Calculated properties

Formula	Symmetry	Case	Theory	Remark	Result	lab value
Ga2TeSe	No. 62	-	PBEsol+D3	-	harmonic mean of the directional hole effective masses 0.160 m₀	-
CaBiBS4	No. 2	neutral calcium self-interstitial, 28-atom host supercell, chemical potentials taken from the elemental phases	DFT (r2SCAN)	doubtful: it includes the strain energy of another functional's geometry	formation enthalpy -1.60 eV	-
Mg5LaY2	I4/mmm	-	PET-OMAD-S (machine-learned potential)	-	ΔEf -0.08 eV/atom	-
FeMn2S4	No. 8	neutral antisite iron on the manganese sublattice (4-fold site), 28-atom host supercell, chemical potentials taken from the elemental phases	DFT-PBEsol	-	formation enthalpy 0.20 eV	-
famatinite-type InGa3N4(100) slab	-	11.6 Å thick	HISS	-	calculated band gap Eg 1.94 eV	In0.25Ga0.75N (alloy, wurtzite, P63mc): band gap 2.71 eV (film, spectroscopic ellipsometry)
WMo3Ru4(11-20) slab	No. 187	6.9 Å thick	r2SCAN+SOC	-	WF 4.16 eV	-
ZrNi2Si2	No. 139	germanium atom occupying a nickel lattice site, 1/10 substitution	optB86b-vdW	doubtful: it includes the strain energy of another functional's geometry	ΔE_sub 2.07 eV	-
RuPt	No. 187	neutral antisite ruthenium on the platinum sublattice, simulation box of 36 atoms	DFT (r2SCAN)	-	average outward movement of the atoms coordinating the defect site -0.029 angstrom; maximum host-atom displacement 0.038 angstrom	-
SrCaAuN	No. 11	lead atom occupying a calcium lattice site, 1/8 substitution	r2SCAN+rVV10	doubtful: the moment doesn't fit the electron count, so bands are partly filled on this k-mesh	net spin magnetization integrated over the cell 0.911 Bohr magnetons; maximum local spin moment 0.323 Bohr magnetons	-
PtPd3Te8	No. 164	-	DFT-PBEsol	-	bulk elastic modulus 70 GPa	-
chalcopyrite ZnSnAs2	-	sodium atom occupying a zinc lattice site, 1/8 substitution	mBEEF	doubtful	net spin magnetization integrated over the cell 0.190 Bohr magnetons; maximum local spin moment 0.020 Bohr magnetons	-
D022 NbPd3	I4/mmm	Y substituting for Nb, 1 in 9	hybrid DFT (HSE06)	-	ΔE_sub -1.66 eV	-
LaHfCo10	No. 47	-	DFT (r2SCAN)	-	lattice constant a 3.950 angstrom; b-axis length 4.822 angstrom; unit-cell parameter c 8.638 angstrom	-
Pt2In3	No. 164	magnesium atom occupying an indium lattice site (6-fold site), 1/18 substitution	r2SCAN+SOC	-	density of electronic states g(E) within roughly 0.4 eV on either side of the Fermi level 0.228 states/eV per atom	-
Zr3SSe5	No. 156	yttrium atom occupying a zirconium lattice site (site 1 of 3), 1/12 substitution	rVV10	-	calculated occupied-unoccupied gap 0.000 eV	-
YScTi2V2Ir4	No. 21	-	DFT (LDA)	-	average volume per atom 17.4 Å^3/atom	-
Hf4ZrN4	No. 87	titanium atom occupying a hafnium lattice site, 1/16 substitution	hybrid DFT (HSE06)	doubtful: it includes the strain energy of another functional's geometry	ΔE_sub 0.07 eV	-
chalcopyrite CdGeAs2	I-42d	S substituting for As, 1 in 16	DFT (r2SCAN)	-	ΔE_sub 0.13 eV	-
Y2Ag2MgGa2	No. 12	-	DFT (r2SCAN)	-	ΔEf -0.43 eV/atom	-
alpha-TeO2	-	-	DFT-PBEsol	-	lattice constant a 4.837 angstrom; unit-cell parameter c 7.468 angstrom; mass per unit volume 6.068 g/cc; mean distance to the closest neighbouring atom 1.911 angstrom; closest atom–atom distance 1.911 angstrom	a = 4.811, c = 7.613 Å (powder X-ray diffraction), density 5.9 g/cm³
In8SeS7	Pm	As substituting for S (site 4 of 7), 1 in 14	r2SCAN+D3(BJ)-ATM	-	ΔE_sub 2.07 eV	-
Na2ScAgCl6	R3	-	hybrid DFT (HSE06)	-	calculated widest band gap in the vicinity of the Fermi level 4.559 eV; calculated occupied-unoccupied gap 4.559 eV	-
MnCoGe(10-10) slab	No. 194	13.9 Å thick	DFT (LDA)	-	magnetic moment per atom 1.00 μB per atom	-
CsRb4F5(010) slab	No. 12	8.0 Å thick	r2SCAN+D3(BJ)-ATM	-	ionization potential (IP) 5.60 eV	-